Calculated properties

Compound & Symmetry & System & Method & Electron affinity (EA) [eV] & measured \\
\hline
SnBiSbTe4 & R3m & freestanding sheet, 1 layer & LDA & 4.59 & - \\
wurtzite gallium nitride(10-10) surface & - & 5.6 Å film & PBE & 3.91 & electron affinity 4.06 eV ((10-10) face, scanning tunnelling spectroscopy in vacuum) \\
Cs3HF2 & Immm & (001) surface, 6.4 Å film & PBEsol & 0.78 & - \\
CuInTe2 & I-42d & (110) surface, 8.7 Å film & HSE06 & 3.57 & - \\
zinc silicon nitride(11-20) surface & R3m & 6.2 Å film & HSE06@PBE & 3.90 & - \\
hexagonal diamond Si & P63/mmc & (0001) surface, 9.5 Å film, hydrogen-capped & HSE06@PBE & 3.46 & - \\
chalcopyrite silver gallium sulfide(1 1 0) surface & - & 6.1 Å film & LDA & 4.31 & - \\
InGaSe2 & Pm & freestanding sheet, 1 layer & PBE+D3(BJ) & 4.18 & - \\
rock-salt LiBr & Fm-3m & (001) surface, 10.8 Å film & SCAN & 1.13 & - \\
Mg2SnSiN4(1 0 0) surface & I-4 & 4.7 Å film & PBEsol & 3.59 & - \\
CsKBr2 & P-3m1 & (11-20) surface, 4.7 Å film & PBE+D3(BJ) & 1.78 & - \\
zinc-blende GaSb & F-43m & (110) surface, 8.6 Å film & PBEsol & 4.05 & electron affinity 4.06 eV (single crystal, (110) face, photoelectric threshold minus gap) \\
Sb6Se2Te7 & C2/m & sheet, 1 layer & r2SCAN+D3(BJ) & 4.30 & - \\
rock-salt lead telluride(1 1 0) surface & Fm-3m & 13.9 Å film & PBE & 3.93 & PbTe (Fm-3m): electron affinity 4.6 eV \\
Sc3Ga2N5(1 0 0) surface & C2/m & 18.0 Å film & PBEsol & 3.48 & - \\
MgZn5O6(1 0 0) surface & C2 & 4.8 Å film & PBE+D3(BJ) & 4.13 & - \\
MgZnO2(10-10) surface & R-3m & 5.2 Å film & r²SCAN & 2.98 & - \\
BaAl2Si2(0 1 0) surface & Pnma & 4.3 Å film & PBE & 3.20 & - \\
wurtzite InAs & P63mc & (11-20) surface, 8.7 Å film & rev-vdW-DF2 & 4.35 & InAs (F-43m): electron affinity 4.9 eV \\
GaAlN2(11-20) surface & P3m1 & 9.5 Å film & LAK & 3.30 & - \\
SnGe2SeTe2(11-20) surface & P3m1 & 8.4 Å film & LDA & 4.27 & - \\
3C-silicon carbide(1 1 0) surface & - & 6.2 Å film, hydrogen-capped & r²SCAN & 2.52 & - \\
MgZnTe2(11-20) surface & P3m1 & 8.8 Å film & HSE06@PBE & 3.01 & - \\
Ga4P2AsSb(11-20) surface & R3m & 10.2 Å film & HSEsol & 4.09 & - \\
GeSi5(1 0 0) surface & I-4m2 & 7.8 Å film, hydrogen-capped & PBEsol & 3.58 & - \\
Hg2SeTe(11-20) surface & R3m & 6.7 Å film & PBE & 4.31 & - \\
In2AlAs2Sb(11-20) surface & P3m1 & 8.6 Å film & PBEsol & 3.98 & - \\
SrSnS2(0 1 0) surface & P2_1/c & 5.8 Å film & r²SCAN & 1.90 & - \\
ScAl3N4(0 1 0) surface & Cm & 4.8 Å film & LDA & 3.11 & - \\
BaSrZnAs2(11-20) surface & P3m1 & 8.7 Å film & PBE+D3(BJ) & 2.77 & - \\
B2NP(11-20) surface & P3m1 & 5.8 Å film & HSE06 & 4.15 & - \\
beta-InGaO3(1 0 0) surface & - & 12.7 Å film & PBEsol & 4.96 & - \\